Calculated properties

Calculations on monoclinic BiAsSb2S6 (Cm) with HSE06 yield a computed Eg of 1.46 eV.
With PBE, we obtain for orthorhombic HfGeTe4 (Cmc21) an average volume per atom of 31.5 Å^3/atom. In the lab, it shows a volume of 29.03 Å³/atom (290 K, diffraction).
With PBE+D3(BJ), we obtain for silicon substituting for arsenic (site 3 of 3) in a sheet of ordered GeAs0.5P0.5 (x_Si = 11.1%) a cell spin magnetic moment of 1 Bohr magnetons and a largest local magnetic moment (spin contribution) of 0.527 Bohr magnetons.
Calculations on spinel LiTi2S4 with AM05 yield a formation energy from the elements of -1.47 eV atom⁻¹.
Calculations on monoclinic ordered Ta0.75Nb0.25AsP (Cm) with PET-MAD-S 1.6 (machine-learned potential) yield an average volume per atom of 17.0 Å^3/atom.
With PET-OMAD-S (machine-learned potential), we obtain for tetragonal Zr2CN (P4/mmm) an average volume per atom of 12.2 Å^3/atom.
With r2SCAN, we obtain for the (110) surface of L10 NiCu (P4/mmm) (3.5 Å film) a computed Eg of 0.00 eV.
Calculations on orthorhombic Nb2O5(010) surface (Pmmn) (film 12.9 angstroms in thickness) with LDA yield a CBM depth below vacuum of 4.79 eV. Experimentally, Nb2O5 (phase not stated) has an electron affinity of 4.33 eV.
Calculations on monoclinic CoNi3Si4 (Pm) (+2% biaxial strain in the (100) plane, indexed on the ordered cell) with r2SCAN yield a DOS within ~0.4 eV of EF of 0.280 states/eV per atom.
Calculations on a neutral C-on-Si antisite (next to 1 C) in Si2CGe (R3m) (28-atom cell) with LDA yield a DOS within ~0.4 eV of EF of 0.069 states/eV per atom.
With PBEsol, we obtain for orthorhombic ordered InBr0.5I0.5(010) surface (Amm2) (film 7.0 angstroms in thickness) a γ_surf of 0.20 J/m^2.
With PBE, we obtain for a neutral Al-on-Ga antisite in GaAlO3 (R32) (40-atom cell) an average outward breathing displacement of the defect's nearest neighbours of -0.059 Å and a largest host-atom relaxation distance of 0.072 Å.